DFT results

Within rev-vdW-DF2, Pb8C7Ge (space group P3m1) is found to have an electronic DOS in a window of about ±0.4 eV centered on the Fermi energy of 0.201 states/eV per atom.
ordered Mn₂In₀.₅Al₀.₅B₂ (space group Cmmm, #65) was studied in r²SCAN, where its electronic DOS in a window of about ±0.2 eV centered on the Fermi energy equals 0.639 states/eV per atom, its spin polarization P close to the Fermi level equals -26.37 % and its highest spin moment of any atom equals 1.709 μ_B.
Within non-SCC DFTB (tight binding), stishovite (SiO2) (space group P42/mnm) (+1.2% uniaxial strain along [110]) is found to have a strain-induced change in total energy of 2.056 meV/atom and an axial stress under uniaxial loading (tensile positive) of 7.228 GPa.
Within SevenNet-l3i5 (machine-learned potential), KFeCr₂O₈ (space group C2/m, #12) (+2% (001) biaxial strain, out-of-plane dimension fixed) is found to have a strain-induced change in total energy of 3.666 meV/atom and a direction-averaged in-plane stress σip (positive for tension) of 1.761 GPa.
Within GW (G₀W₀@PBEsol), cuprite (cuprous oxide) (P = 6 GPa) is found to have a theoretical Eg^dir of 1.127 eV. In the lab, Cu2O (cuprite, Pn-3m) at ambient pressure shows a band gap of 2.2 eV.
ScBiO₂Te (space group I4mm, #107) was studied in MACE-MPA-0+D3(BJ) (machine-learned potential), where its lowest optical phonon frequency at Γ (imaginary shown as negative) equals 66.59 cm-1.
Within PET-OMAD-S (machine-learned potential), AlB₅P₆ (space group Cm, #8) is found to have a lowest optical phonon frequency at Γ (imaginary shown as negative) of 94.18 cm-1.
TaZrSe₃Te (space group P3m1, #156) was studied in PET-OMat-S (machine-learned potential) (remark: doubtful: it includes the strain energy of another functional's geometry), where its heat of formation equals -0.9 eV per atom.
rubidium fluoride (space group Fm3̄m, #225) (lattice parameters set to KF values) was studied in GGA-PBEsol, where its mean nearest-neighbor separation equals 2.649 angstrom and its mean distance d_avg of the 6 nearest atoms from the Rb site equals 2.649 angstrom.
Within rVV10, CdSn5Se6 (space group Cmm2) (+1% uniaxial strain along [010], other dimensions held) is found to have a theoretical energy band gap of 0.0 eV.
Within GGA-PBEsol, Ga2AlSb3 (space group Cc) is found to have an average volume per atom of 29 Å³/atom.
Within GGA-PBEsol, MgMn6Sn6 (space group P6/mmm) (no spin) is found to have an a of 5.236 angstrom, a lattice constant c of 8.758 angstrom, a crystal density of 8.514 g/cm^3 and a mean nearest-neighbor separation of 2.669 angstrom. Experimentally, MgMn6Sn6 (P6/mmm) has a = 5.524, c = 9.037 Å (single crystal, XRD).
Within r²SCAN, Tl₂Al₂SO₃ (space group R3̄m, #166) (remark: doubtful: it includes the strain energy of another functional's geometry) is found to have a heat of formation of -2.0 eV per atom.
Within HSE06@PBE, AlBNAs (space group P6̄m2, #187) is found to have a theoretical energy band gap of 1.0 eV.
Within GGA-PBE, Pt3Cu (space group Pmmm) (+1.2% uniaxial strain along [001]) is found to have a maximum first-shell bond length around platinum of 2.852 angstrom.
Within GGA-PBEsol, Ag3Au3Sn2 (space group Pm) is found to have a mean distance d_avg of the 12 nearest atoms from the Au site of 2.958 angstrom.
YSc₄N₅ (space group Immm, #71) was studied in PET-OMAD-S (machine-learned potential), where its lowest optical phonon frequency at Γ (imaginary shown as negative) equals 159.4 cm-1.
rutile SnO2 (space group P42/mnm) (+2% biaxial strain in the (001) plane, other dimensions held) was studied in GGA-PBEsol, where its mean nearest-neighbor separation equals 2.080 angstrom, its shortest O–X distance (X in the first shell) equals 2.080 angstrom and its maximum first-shell bond length around oxygen equals 2.109 angstrom.
An isolated sheet of ordered HgGaS₀.₅Se₁.₅ was studied in r²SCAN, where its electronic DOS in a window of about ±0.2 eV centered on the Fermi energy equals 0.512 states/eV per atom.
Within TPSS, anatase hafnium oxide ([110], [001] shear strain component = +2.4%) is found to have a theoretical Eg^dir of 4.855 eV. Measurements on unstrained HfO2 (monoclinic, P21/c) find a smallest direct gap of 5.61 eV (powder, 300 K, diffuse reflectance).
SbCrO3 (space group P4mm) (at 6 GPa) was studied in GGA-PBEsol, where its net magnetization equals 0.6 μB per atom.
Within GGA-PBE, ordered Mg₀.₅Cd₀.₅Si₀.₅Ge₀.₅O₃ (space group R3, #146) ((0001)-plane biaxial strain: +2.25%) is found to have an average volume per atom of 11 Å³/atom.
Within GGA-PBEsol, InAg₃O₂ (space group Cmce, #64) is found to have a crystal density of 7.036 g/cm^3, a mean nearest-neighbor separation of 2.090 angstrom, an a of 6.276 angstrom, a cell parameter along the b axis of 7.765 angstrom and a mean distance d_avg of the 2 nearest atoms from the Ag site of 2.057 angstrom.
MnFe₂ (space group P3̄m1, #164) (+1.5% (101̄0) biaxial strain, out-of-plane dimension fixed) was studied in revTPSS, where its net magnetization equals 1.8 μB per atom.
CdZn₂Te₃ (space group C222₁, #20) ((100)-plane biaxial strain: +1.5%) was studied in PET-OMAD-S+D3(BJ) (machine-learned potential), where its average volume per atom equals 29 Å³/atom.
CaHoPd₂ (space group Fm3̄m, #225) ((001)-plane biaxial strain: +3%) was studied in GGA-PBEsol (remark: not the ground state), where its theoretical energy band gap equals 0.0 eV.
Within GGA-PBEsol, LaFe₄P₁₂ (space group Im3̄, #204) is found to have an a of 7.741 angstrom, a crystal density of 5.255 g/cm^3, a mean nearest-neighbor separation of 2.266 angstrom, a shortest La–X distance (X in the first shell) of 2.978 angstrom and a maximum first-shell bond length around lanthanum of 3.352 angstrom. In experiments on it, a = 7.832 Å (powder) and the density is 5.08 g/cm³ (X-ray density, X-ray diffraction).
Within PET-MAD-S 1.6+D3(BJ) (machine-learned potential), ordered Hg₀.₂₅Cd₀.₇₅S₀.₅Se₀.₅ (space group Pmm2, #25) is found to have a heat of formation of -0.7 eV per atom.
Hf₂TiC₂O (space group I4/mmm, #139) (lattice parameters set to Hf₂TiN₂O values) was studied in GGA-PBEsol, where its electronic DOS in a window of about ±0.2 eV centered on the Fermi energy equals 0.305 states/eV per atom.
Within PET-OMAD-S (machine-learned potential), ordered Sc₀.₅In₀.₂₅Al₀.₂₅N (space group R3̄m, #166) is found to have an average volume per atom of 11 Å³/atom.
antiperovskite La₃InN (space group Pm3̄m, #221) was studied in optB88-vdW, where its lowest optical phonon frequency at Γ (imaginary shown as negative) equals 79.74 cm-1.
Sc3InN4 (space group P4/mmm) was studied in PET-MAD-S 1.6 (machine-learned potential) (remark: without LO-TO splitting), where its ω_max(Γ) equals 625 cm-1.